half-Heusler TaFeSb was studied in r2SCAN+rVV10, where its incompressibility equals 194 GPa.

Within AM05, GaInAlN3 in P3m1 is found to have a conduction-band effective mass of 0.28 m₀.

Within PBEsol, MnCoNi6 in P4/mmm (+1.6% (001) biaxial strain) is found to have a lattice strain perpendicular to the (001) planes of -1.788 %.

Within PBEsol+D3(BJ), CsCNS in Pnma (+3.6% shear strain between [010] and [001]) is found to have a conduction-band effective mass of 0.88 m₀.

Within PBE, InAlO3 in R-3 is found to have a conduction-band effective mass of 0.26 m₀.

WMo3S8 in P-6m2 was studied in r2SCAN+rVV10, where its computed energy gap equals 1.01 eV.

BaYAgCuO5 in P4mm (-1% (001) biaxial strain) was studied in PBE, where its average volume per atom equals 13.9 Å³/atom.

InAl5P3As3 in Cm was studied in r2SCAN (remark: doubtful: it includes the strain energy of another functional's geometry), where its ΔEf equals -0.62 eV atom⁻¹.

CsRbSn2Cl6 in P4/mmm was studied in PBEsol, where its ΔEf equals -1.46 eV atom⁻¹.

Within mBJ, GaAl2N3 in P-3m1 (+1.2% (0001) biaxial strain) is found to have a computed energy gap of 3.33 eV. As measured, GaAl2N3 (alloy, P63mc) has a band gap of 4.87 eV (film, optical transmittance and reflectance).

Al3PAs2 in Imm2 was studied in SevenNet-l3i5 (machine-learned potential) (remark: without LO-TO splitting), where its top zone-centre optical mode equals 406 cm^-1.

Ca2PI in R-3m (-1.2% uniaxial deformation along [11-20]) was studied in PBE, where its average volume per atom equals 29.9 Å³/atom. Experiment gives unstrained Ca2PI (R-3m) a volume of 29.75 Å³/atom (diffraction).